Sc3BSn (space group Pm-3m) by DFT-PBEsol => atomic volume 19.5 Å3/atom [measured: volume = 19.10 Å³/atom (diffraction)]
intermetallic Sc₃PtZn₂ (space group P-3m1) by DFT-r2SCAN => out-of-plane (c-axis) ρλ product 16.27 10⁻¹⁶ Ω m²
Ga₃AlSbAs₃ (space group Amm2) by PET-MAD-S 1.6 (machine-learned potential) => K_0 62 GPa
MgCd₃STe₃ (space group R3m) by DFT-r2SCAN (remark: without LO-TO splitting) => highest-frequency Γ mode without LO–TO splitting 283 1/cm
Zr4NiGa (space group I422) by DFT-r2SCAN => calculated density 7.075 g/cm3, nearest-neighbor distance averaged over all atoms 2.747 Å, a 6.721 Å, unit-cell parameter c 5.126 Å, avg. NN distance at the Ga site (10 neighbors) 2.783 Å
BaCa₂Zn₃O₃S₃ (space group R3) by WC (remark: doubtful: it includes the strain energy of another functional's geometry) => ΔH_f -1.86 eV/atom
TaTiN₂ (tantalum titanium nitride) (space group Pmn2₁) by DFT-PBEsol => K_0 227 GPa
intermetallic Al₃RhGa₂ (space group Immm) by DFT-r2SCAN => lowest zone-center optical phonon frequency (negative if imaginary) 63.26 1/cm
InAlPAs (space group Pmm2), -3.6% biaxial strain in the (010) plane by MACE-MPA-0+D3(BJ) (machine-learned potential) => energy relative to the unstrained structure 28.94 meV/atom, direction-averaged in-plane stress σ_ip (positive for tension) -5.336 GPa
SbNTe (space group P2₁/c), +3% biaxial strain in the (001) plane by GW (G₀W₀@r2SCAN) => calculated direct band gap 1.747 eV
Ni₇Ge (nickel germanide) (space group Fm-3m), +3.6% biaxial strain in the (001) plane by PET-OMat-S (machine-learned potential) => energy relative to the unstrained structure 13.79 meV/atom, direction-averaged in-plane stress σ_ip (positive for tension) 4.977 GPa
intermetallic Rh₂Sn₃Pb (space group Fmm2) by DFT-PBEsol => atomic volume 19.9 Å3/atom